With DFT (PBEsol), we obtain for Sn5Ge4Si3 (space group P3m1, No. 156) a Hill-averaged shear modulus G_H of 29.06 GPa, a Hill Young's modulus E_H of 74.49 GPa, an elastic tensor component C11 of 94.02 GPa, an elastic tensor component C12 of 41.02 GPa, an elastic tensor component C13 of 30.49 GPa and an elastic tensor component C33 of 120.1 GPa. With r2SCAN meta-GGA, we obtain for the aluminum gallium nitride AlGaN2 (space group Pmc21, No. 26) a calculated minimum vertical band gap of 3.559 eV. With HISS, we obtain for the calcium telluride CaTe (space group P63/mmc, No. 194) (at 1.5 GPa, started as NiAs type) a calculated bandgap energy of 2.7 eV. Experiment gives CaTe (Fm-3m) at ambient pressure an optical gap of 4.1 eV. With r2SCAN meta-GGA, we obtain for Nb2Au3 (space group Fmmm) a N(E) within ~0.4 eV of E_F of 0.687 states/eV per atom. Calculations on V3S4Se2 (space group P3m1, No. 156) with rVV10 yield a formation energy of -0.9 eV per atom. Calculations on Ga4P3As (space group R-3m, No. 166) (on the lattice of In4P3As) with r2SCAN meta-GGA (remark: without LO-TO splitting) yield a highest-frequency Γ mode without LO–TO splitting of 172 cm⁻¹. With HISS+SOC, we obtain for Li2TlAsO4 (space group I-42m, No. 121) an average volume per atom of 13 Å³/atom. With HSE06 hybrid DFT, we obtain for GaAl3P3Sb (space group Amm2) a calculated bandgap energy of 1.0 eV. With HSE06 hybrid DFT, we obtain for RbCd2BO3Br2 (space group R32, No. 155) a calculated bandgap energy of 4.1 eV. With vdW-DF2, we obtain for the yttrium platinum arsenide YPtAs (space group P-6m2, No. 187) a basal-plane resistivity scaling figure of merit (ρ_0λ) of 27.59 10⁻¹⁶ Ω m² and a ρ_0λ along c of 15.30 10⁻¹⁶ Ω m². With DFT (PBEsol), we obtain for Hg3Mn3Se4Te2 (space group P3m1, No. 156) (remark: not the ground state) a N(E) within ~0.4 eV of E_F of 0.320 states/eV per atom, a spin polarization near the Fermi level of -61.06 % and a maximum site-projected spin moment of 4.326 μ_B. Calculations on AsSeCl (space group P3m1, No. 156) (at 3 GPa) with rVV10 yield a lowest optical phonon frequency at Γ (imaginary shown as negative) of 115.1 cm⁻¹. With HISS, we obtain for the platinum telluride PtTe (space group R3m, No. 160) a N(E) within ~0.2 eV of E_F of 0.328 states/eV per atom. Calculations on the Y-Ag-Al compound Y3Ag2Al (space group P4/mmm, No. 123) with HSE06 hybrid DFT yield a calculated bandgap energy of 0.0 eV. With r²SCAN+D3(BJ)-ATM, we obtain for SrInO6I (space group P312, No. 149) an average volume per atom of 15 Å³/atom. Calculations on Na2CaPbCl6 (space group R3) with PET-OMat-S (machine-learned potential) yield a formation energy of -2.0 eV per atom. With r²SCAN-L, we obtain for the strontium zinc silicide SrZnSi (space group P63/mmc, No. 194) a formation energy of -0.5 eV per atom. With HSE06 hybrid DFT, we obtain for the barium vanadium oxide Ba2VO4 (space group I4/mmm, No. 139) (+3% biaxial strain in the (100) plane, other dimensions held) a calculated bandgap energy of 2.4 eV. Calculations on Na2HgSnSe2S2 (space group C2) with DFT-LDA yield a calculated bandgap energy of 1.2 eV. Calculations on AlGaSb2O8 (space group P2, No. 3) with SevenNet-l3i5 (machine-learned potential) yield an average volume per atom of 11 Å³/atom. Calculations on FeGaSn (space group F-43m) with HSE06 hybrid DFT (remark: not the ground state; doubtful) yield a N(E) within ~0.2 eV of E_F of 0.736 states/eV per atom and an average band velocity magnitude at E_F of 5.520 10⁵ m/s. With MACE-MPA-0 (machine-learned potential), we obtain for NaMgAsO4 (space group I-4) a lowest optical phonon frequency at Γ (imaginary shown as negative) of 136.9 cm⁻¹. Calculations on the Pd-In compound Pd3In (space group Pm-3m, No. 221) (-0.75% biaxial strain in the (111) plane) with r2SCAN meta-GGA (remark: without LO-TO splitting) yield a highest-frequency Γ mode without LO–TO splitting of 202 cm⁻¹. Calculations on NiSe6Br2 (space group P-1, No. 2) with PBE0 yield a calculated minimum vertical band gap of 2.503 eV. With r²SCAN-L, we obtain for perovskite Ti3AlC (+2.25% uniaxial strain along [110], other dimensions held) a N(E) within ~0.2 eV of E_F of 0.639 states/eV per atom, a strain energy E_s of 5.984 meV atom⁻¹ and a tension-positive uniaxial stress of 6.101 GPa. Calculations on ScMoN3 (space group Cmcm) with M06-SX yield a calculated minimum vertical band gap of 1.826 eV. With HSE06 hybrid DFT, we obtain for the W-Cu-Ag compound WCu2Ag (space group P4/mmm, No. 123) a lowest optical phonon frequency at Γ (imaginary shown as negative) of 78.83 cm⁻¹. Calculations on Li2MgGeSeS3 (space group P1) with r2SCAN meta-GGA (remark: doubtful) yield a CBM effective mass of 0.80 mₑ. With DFT-LDA, we obtain for the silver aluminum boride Ag3AlB8 (space group P6/mmm, No. 191) (on the lattice of Mg3AlB8) a N(E) within ~0.4 eV of E_F of 0.242 states/eV per atom. Calculations on the scandium aluminum nitride ScAlN2 (space group P4/mmm, No. 123) (+3.6% biaxial strain in the (001) plane) with PET-MAD-S 1.6+D3(BJ) (machine-learned potential) yield a strain energy E_s of 33.23 meV atom⁻¹ and an average of the two in-plane principal stresses (tension taken as positive) of 13.72 GPa. With PET-MAD-S 1.6 (machine-learned potential), we obtain for the Ti-Ru-Bi compound Ti2Ru3Bi2 (space group R3m, No. 160) (remark: without LO-TO splitting) a highest-frequency Γ mode without LO–TO splitting of 255 cm⁻¹. With r2SCAN meta-GGA, we obtain for Ag2CdPbTe4 (space group I-42m) a formation energy of -0.2 eV per atom.